Simulation summary

## Zn$_3$InAl$_6$ (P1)
LDA results
theoretical band gap: 0.00 eV

## Nb1 S2 Te2 W1, isolated sheet
PBE results
remark: doubtful: it includes the strain energy of another functional's geometry
energy of mixing from NbWS4 and NbWTe4 as such sheets: -1.333 meV/atom

## CaAl$_2$Si$_2$ (P$\bar{3}$m1), (11$\bar{2}$0) slab, thickness t = 8.3 Å
LDA results
electron affinity: 3.48 eV

## In$_4$AsP$_3$ (P$\bar{4}$3m)
PBEsol results
formation energy: -0.20 eV per atom

## GaAs
PBE+D3(BJ) results
volume: 23.1 Å³ per atom
experiment: volume 22.59 Å³/atom (diffraction)

## Cd2AsI (R3m)
PET-OMat-S (machine-learned potential) results
volume: 35.8 Å³ per atom

## FeSb$_2$ (Pnnm), (010) slab, thickness t = 16.1 Å
r2SCAN results
remark: doubtful
work function: 4.80 eV

## PtTe (P63/mmc)
PBEsol results
remark: doubtful
mean Fermi velocity: 6.508 10⁵ m/s